[rev-vdW-DF2] MoWSSe3 (P3m1): length of lattice vector a = 3.267 Å, cell length c = 12.89 Å
[GGA-PBEsol] In7P5As2 (P1): length of lattice vector a = 5.937 Å, lattice constant b = 7.272 Å, cell length c = 9.387 Å
[r²SCAN] MnPt (P4/mmm) (remark: not the ground state): length of lattice vector a = 2.951 Å, cell length c = 3.454 Å, mass density = 13.80 g/cm^3, mean distance to the closest neighbouring atom = 2.709 Å, shortest interatomic distance = 2.709 Å; vs lab value: a = 2.726, c = 3.712 Å (diffraction)
[GGA-PBEsol] beta-Si3N4 (P63/m), B substituting for Si, 1 in 12: length of lattice vector a = 7.568 Å, cell length c = 2.884 Å, mean distance between the dopant and its 4 nearest neighbours = 1.606 Å, volume change per atom = -2.508 %
[GGA-PBE] NbTiSi4 (Amm2): length of lattice vector a = 3.594 Å, lattice constant b = 3.552 Å, cell length c = 13.80 Å
[GGA-PBEsol] WMoRu6 (P-6m2): length of lattice vector a = 5.441 Å, cell length c = 4.316 Å
[GGA-PBEsol] C-type Lu2O3: length of lattice vector a = 10.31 Å; vs lab value: a = 10.391 Å
[GGA-PBEsol] RhPd (P4/mmm): length of lattice vector a = 2.714 Å, cell length c = 3.801 Å, mass density = 12.41 g/cm^3, mean distance to the closest neighbouring atom = 2.701 Å, shortest interatomic distance = 2.701 Å
[PBE+D3(BJ)] HfSeTe (P3m1), Sb_Se defect, site fraction 1/9: length of lattice vector a = 3.793 Å, cell length c = 6.384 Å, mean distance between the dopant and its 3 nearest neighbours = 2.837 Å, volume change per atom = 0.142 %
[GGA-PBEsol] AlGa3Sb2As2 (P-4m2), Pb_Al defect, site fraction 1/4: length of lattice vector a = 4.218 Å, cell length c = 11.90 Å, mean distance between the dopant and its 4 nearest neighbours = 2.871 Å, volume change per atom = 2.424 %
[GGA-PBE] Ag2NaLiO2 (C2/c), Co_Li defect, site fraction 1/4: length of lattice vector a = 11.35 Å, lattice constant b = 6.045 Å, cell length c = 5.836 Å, mean distance between the dopant and its 4 nearest neighbours = 1.987 Å, volume change per atom = 1.265 %
[PBE+D3(BJ)] NaGeI3 (P21/m): length of lattice vector a = 6.117 Å, lattice constant b = 8.272 Å, cell length c = 7.720 Å, mass density = 4.400 g/cm^3, mean distance to the closest neighbouring atom = 2.868 Å, angle β between the conventional lattice vectors a and c = 113.0 °
[GGA-PBEsol] Ga4SbAs3 (P3m1): length of lattice vector a = 4.074 Å, cell length c = 13.43 Å
[r²SCAN] FeZr2 (I4/mcm): length of lattice vector a = 6.222 Å, cell length c = 5.750 Å, mass density = 7.110 g/cm^3, mean distance to the closest neighbouring atom = 2.697 Å, shortest interatomic distance = 2.697 Å; vs lab value: a = 6.369, c = 5.591 Å (powder X-ray diffraction)
[r²SCAN] TaAlCSi (R3m): length of lattice vector a = 3.038 Å, cell length c = 19.73 Å
[GGA-PBE] scheelite-type BaWO4 (I41/a), Sr substituting for Ba, 1 in 4: length of lattice vector a = 5.666 Å, cell length c = 12.73 Å, mean distance between the dopant and its 8 nearest neighbours = 2.715 Å, volume change per atom = -3.209 %
[GGA-PBE] Mn2CaO4 (Fddd), Ni_Mn defect, site fraction 1/8: length of lattice vector a = 6.988 Å, lattice constant b = 9.125 Å, cell length c = 10.46 Å, mean distance between the dopant and its 4 nearest neighbours = 2.105 Å, volume change per atom = -2.039 %
[GGA-PBE] GaAlN2 (R-3m): length of lattice vector a = 2.951 Å, cell length c = 14.46 Å
[GGA-PBE] schreibersite (Fe3P), S_P defect, x_S = 12.5%: length of lattice vector a = 9.050 Å, cell length c = 4.369 Å, mean distance between the dopant and its 9 nearest neighbours = 2.313 Å, volume change per atom = 0.034 %
[GGA-PBE] MgCdZn2S4 (R3m): length of lattice vector a = 3.969 Å, cell length c = 39.17 Å
[GGA-PBE] GeSe, 2D form: length of lattice vector a = 3.971 Å, lattice constant b = 4.252 Å, out-of-plane distance between the outermost atoms = 2.621 Å
[r²SCAN] Ge3C (Cm), As_Ge defect (site 1 of 12), site fraction 1/36: length of lattice vector a = 6.310 Å, lattice constant b = 3.650 Å, cell length c = 24.11 Å, mean distance between the dopant and its 3 nearest neighbours = 2.420 Å, volume change per atom = 0.458 %
[r²SCAN] calcite-type GaBO3 (R-3c): length of lattice vector a = 4.574 Å, cell length c = 14.21 Å; vs lab value: a = 4.566, c = 14.176 Å (single crystal, 100 K, single-crystal X-ray diffraction)
[GGA-PBEsol] Ca2P (R-3m): length of lattice vector a = 4.162 Å, cell length c = 20.13 Å, mass density = 1.834 g/cm^3, mean distance to the closest neighbouring atom = 2.806 Å, shortest interatomic distance = 2.806 Å
[GGA-PBE] Al2TeSe, Pb_Al defect (next to 1 Al and 3 Te) in a sheet, site fraction 1/18: length of lattice vector a = 3.979 Å, out-of-plane distance between the outermost atoms = 5.334 Å, mean distance between the dopant and its 4 nearest neighbours = 2.933 Å, relative change in area per atom = 1.327 %
[GGA-PBE] In3Ga3As5Sb (Pm), Zn substituting for Ga (site 2 of 3), 1 in 6: length of lattice vector a = 7.414 Å, lattice constant b = 4.262 Å, cell length c = 10.47 Å, mean distance between the dopant and its 4 nearest neighbours = 2.514 Å, volume change per atom = -0.464 %
[GGA-PBE] NbTaLi2O6 (R-3): length of lattice vector a = 5.210 Å, cell length c = 13.85 Å, mass density = 5.870 g/cm^3
[GGA-PBE] AuPd (R-3m), Cu_Pd defect, site fraction 1/16: length of lattice vector a = 2.873 Å, cell length c = 13.85 Å, mean distance between the dopant and its 12 nearest neighbours = 2.834 Å, volume change per atom = -0.458 %
[GGA-PBEsol] Al3NiPtTi (Amm2), Mg_Ti defect, x_Mg = 16.7%: length of lattice vector a = 3.654 Å, lattice constant b = 3.920 Å, cell length c = 11.73 Å, mean distance between the dopant and its 12 nearest neighbours = 2.740 Å, volume change per atom = 0.399 %
[PBE+D3(BJ)] PtSnS4 (P-3m1), Bi_Sn defect, +2% (0001) epitaxial strain, dopant fraction 1/4: length of lattice vector a = 3.687 Å, cell length c = 10.20 Å, mean distance between the dopant and its 6 nearest neighbours = 2.715 Å, volume change per atom = -1.216 %
[GGA-PBEsol] CrTi2CN2 (P-3m1), O_C defect, site fraction 1/4: length of lattice vector a = 2.992 Å, cell length c = 7.085 Å, mean distance between the dopant and its 6 nearest neighbours = 2.177 Å, volume change per atom = -0.564 %
[r²SCAN] Zr3HfN4 (Pmmm), Bi_Zr defect (site 1 of 2), x_Bi = 16.7%: length of lattice vector a = 3.293 Å, lattice constant b = 4.616 Å, cell length c = 6.585 Å, mean distance between the dopant and its 6 nearest neighbours = 2.416 Å, volume change per atom = 4.901 %